Simulation summary

Within GFN1-xTB (tight binding), GaAl4As5 (Cm) (remark: without LO-TO splitting) is found to have a maximum zone-center phonon frequency (no LO-TO splitting) of 350 cm-1. Within HSE06@PBE, 4H-silicon carbide is found to have a calculated VBM–CBM gap of 3.18 eV. In the lab, it shows a band gap of 3.28 eV (4H). BaAlGeH (P3m1) (-0.75% [0001] uniaxial strain) was studied in PBEsol, where its lattice constant a equals 4.334 Å, its lattice constant c equals 5.051 Å, its mass density equals 4.810 g/cm3, its mean distance to the closest neighbouring atom equals 2.148 Å, its distance from aluminum to the closest atom in its first coordination shell equals 1.741 Å and its maximum first-shell Al–neighbour separation r_max equals 1.741 Å. Measurements on unstrained BaAlGeH (P3m1) find a = 4.344 Å (295 K, powder X-ray diffraction). Within LDA, Mg2PbSbBr3 (P4/mmm) (P = 1 GPa) is found to have a relative change in volume ΔV/V_0 of -2.316 %. Within PET-OMAD-S (machine-learned potential), LaY (P-6m2) (+1.2% biaxial strain in the (0001) plane) is found to have a volume per atom of 33.2 Å³/atom. Within PBE, Pt2GeSi (P2_1/m) (fixed Ni2GeSi cell) is found to have a density of electronic states g(E) within roughly 0.2 eV on either side of the Fermi level of 0.195 states/eV per atom. LiInW2O8 (C2/c) (+1.5% shear strain between [100] and [010]) was studied in PBEsol, where its mean distance to the closest neighbouring atom equals 1.887 Å, its distance from tungsten to the closest atom in its first coordination shell equals 1.794 Å and its maximum first-shell W–neighbour separation r_max equals 2.184 Å. Within GFN1-xTB (tight binding), CuPt-ordered InGaP2 is found to have a volume per atom of 24.1 Å³/atom. BaSrIn2O5 (Cc) (+1.5% strain along [100], no Poisson relaxation) was studied in PBEsol+D3 (remark: doubtful), where its direction-averaged hole mass m_h (harmonic mean) equals 0.793 m_e. AlBN2 (P-6m2) was studied in PBE+D3(BJ), where its volume per atom equals 12.2 Å³/atom. Within PET-MAD-S 1.6+D3(BJ) (machine-learned potential), WMoSe4 (P-6m2) is found to have a volume per atom of 20.8 Å³/atom. Within PBE, WCu (R-3m) is found to have a volume per atom of 14.5 Å³/atom. Within CHGNet 0.3.0 (machine-learned potential), Be2MgZn2O5 (Cm) (+1.5% biaxial strain in the (001) plane) is found to have an E(ε) − E(0) of 1.928 meV atom⁻¹ and an average of the two in-plane principal stresses (tension taken as positive) of 1.975 GPa. Within PBEsol, HgZnS2 (P3m1) (remark: doubtful: the gap is so narrow that the bands may be inverted) is found to have a direction-averaged hole mass m_h (harmonic mean) of 0.127 m_e. Cr3BTeO9 (P6_3) was studied in PBE+U, where its volume per atom equals 10.3 Å³/atom. Within PBE, TaNb2C3 (P-3m1) (+0.8% biaxial strain in the (0001) plane) is found to have a density of electronic states g(E) within roughly 0.2 eV on either side of the Fermi level of 0.349 states/eV per atom, an E(ε) − E(0) of 2.350 meV atom⁻¹ and an average of the two in-plane principal stresses (tension taken as positive) of 4.638 GPa. Within LDA, CSi7 (Amm2) (+1.2% isotropic strain within the (100) plane) is found to have a calculated VBM–CBM gap of 0.00 eV. Zn4P2S (P4/mmm) was studied in PBE, where its mass density equals 4.667 g/cm3, its mean distance to the closest neighbouring atom equals 2.495 Å, its lattice constant a equals 5.040 Å, its lattice constant c equals 4.981 Å and its mean bond length between the P site and its 6 nearest neighbours equals 2.510 Å. Within PBEsol, cubic perovskite barium titanate (-1% [111] uniaxial strain) is found to have an average electron effective mass of 0.56 m_e. Experimentally, BaTiO3 (P4mm) has an electron mass of 6.5 m_e (n-type). calcium metavanadate (CaV2O6) (Fm-3m) was studied in PBE, where its Voigt–Reuss–Hill shear modulus equals 105.6 GPa, its Young's modulus (Voigt–Reuss–Hill average) equals 266.6 GPa, its second-order elastic constant C11 equals 373.3 GPa, its second-order elastic constant C12 equals 93.37 GPa, its second-order elastic constant C44 equals 87.37 GPa and its ν_H equals 0.262. rock-salt HfN (Fm-3m) (+2.4% biaxial strain in the (111) plane) was studied in PBE (remark: doubtful), where its E(ε) − E(0) equals 17.19 meV atom⁻¹. WMoN2 (Pmm2) (+1% isotropic strain within the (001) plane) was studied in r2SCAN, where its density of electronic states g(E) within roughly 0.2 eV on either side of the Fermi level equals 0.525 states/eV per atom and its average Fermi velocity equals 5.456 10⁵ m/s. TiWN2 (R-3m) was studied in LDA, where its calculated VBM–CBM gap equals 0.00 eV. hafnium silicate (HfSiO4) (P-4m2) was studied in PET-OMAD-S (machine-learned potential), where its volume per atom equals 10.0 Å³/atom. As measured, HfSiO4 (I41/amd) has a volume of 10.73 Å³/atom (diffraction).